Within GAM, MoPbO4 [P213] is found to have a volume per atom of 18 Å3/atom. Measurements on MoPbO4 (I41/a) find a volume of 14.88 Å³/atom (diffraction).

Within rVV10, TaNbO2Br4I2 [Cm] is found to have a volume per atom of 28 Å3/atom.

Within SOGGA, In3Ga2AsSb4 [R3m] (uniaxial strain ∥ [0001]: -2.25%) is found to have a volume per atom of 30 Å3/atom.

CoGe2 [I4/mcm] was studied in r2SCAN, where its volume per atom equals 14 Å3/atom.

Within N12, FeNi2Te4 [C2/m] (under 7.5 GPa pressure) is found to have a volume per atom of 18 Å3/atom.

Within HSE06, HfAg2 [P4/nmm] is found to have a volume per atom of 19 Å3/atom.

Within PET-OMat-S (machine-learned potential), CrSi2 [Fddd] (+1% biaxial strain in the (001) plane) is found to have a volume per atom of 12 Å3/atom. Measurements on unstrained CrSi2 (P6422) find a volume of 12.02 Å³/atom (diffraction).

Within r2SCAN, Zn2SiO4 phase II (under 6 GPa pressure) is found to have a volume per atom of 11 Å3/atom. Experimentally, Zn2SiO4 (R-3) at ambient pressure has a volume of 12.52 Å³/atom (diffraction).

half-Heusler HfIrSb was studied in vdW-DF2, where its volume per atom equals 23 Å3/atom.

L12 Fe3Ga was studied in HSE06, where its volume per atom equals 13 Å3/atom. As measured, it has a volume of 12.67 Å³/atom (diffraction).

Within PET-OMat-S (machine-learned potential), MoSnPb [Ima2] is found to have a volume per atom of 22 Å3/atom.

Within PBEsol, BaMgAl3 [F222] (remark: doubtful: it relaxed to a cell whose proportions differ from the given one's by over 8%) is found to have a volume per atom of 24 Å3/atom.

Cd3N2 [P-3m1] was studied in r2SCAN, where its volume per atom equals 15 Å3/atom.

Cd2GaAl [C2/m] was studied in HSE06, where its volume per atom equals 20 Å3/atom.

Within r²SCAN+rVV10, Sb3As [R-3m] is found to have a volume per atom of 29 Å3/atom.

Within PBEsol, Sc4HfTiIr6 [C2/m] (-1% biaxial strain in the (100) plane) is found to have a volume per atom of 16 Å3/atom.

Ti3Cr2 [R-3m] was studied in HSE06, where its volume per atom equals 14 Å3/atom.

GaAl3N3P [Cm] was studied in r²SCAN+SOC, where its volume per atom equals 13 Å3/atom.

C49 HfSi2 [Cmcm] ((010)-plane biaxial strain: +0.5%) was studied in r²SCAN+rVV10+SOC, where its volume per atom equals 16 Å3/atom. Measurements on unstrained HfSi2 (Cmcm) find a volume of 16.23 Å³/atom (diffraction).

Within LDA, Bi2Te2Se [P21/m] is found to have a volume per atom of 32 Å3/atom.

Within PBEsol, MoCuNi2 [I-4m2] is found to have a volume per atom of 12 Å3/atom.

In2BrCl [Pm] was studied in TM, where its volume per atom equals 29 Å3/atom.

SrSnO3 [Cmcm] (uniaxial strain ∥ [100]: -1.6%) was studied in PBEsol+D3, where its volume per atom equals 13 Å3/atom. In the lab, unstrained SrSnO3 (Pnma) shows a volume of 13.07 Å³/atom (diffraction).

HgI2Cl [P1] was studied in rVV10, where its volume per atom equals 36 Å3/atom.